Calculated properties

Within MACE-MPA-0 (machine-learned potential), PtSn4 (Ccce) (+1.5% biaxial strain in the (001) plane) is found to have a volume of 25 Å³/atom. As measured, unstrained PtSn4 (Ccce) has a volume of 23.39 Å³/atom (diffraction).
Within DFT (LDA), tetragonal tin monoxide (uniaxial strain ε = +1.6% along [001]) is found to have a volume of 17 Å³/atom. When unstrained SnO (P4/nmm) is measured, the volume is 17.46 Å³/atom (diffraction).
Within revPBE, NbFeCaBaO6 (#216) (lattice parameters set to SrCaFeNbO6 values) is found to have a density of states within about 0.2 eV of the Fermi level of 0.429 states/eV per atom, a spin polarisation near the Fermi level of -99.41 % and a largest spin moment on one atom of 0.875 μB.
Ge1 O4 Zr1 (Pmn2<sub>1</sub>) was studied in DFT (PBEsol), where its hole mass (harmonic mean over directions) equals 1.766 m_e.
Within DFT (PBEsol), C7 Si1 (P-43m) (+2.4% (001) biaxial strain, out-of-plane dimension fixed) is found to have a lowest optical phonon at the zone centre (negative if imaginary) of 514.1 cm⁻¹.
cubic vacancy-ordered double perovskite rubidium hexaiodostannate was studied in SevenNet-l3i5 (machine-learned potential), where its volume equals 47 Å³/atom. Measurements on it find a volume of 43.36 Å³/atom (diffraction).
rock salt scandium nitride was studied in DFT (PBE), where its volume equals 11 Å³/atom. Experiment gives it a volume of 11.39 Å³/atom (diffraction).
Within PBE+D3(BJ), Sb2 Sc2 Te3 (R-3m) is found to have an energy of formation of -0.2 eV/atom.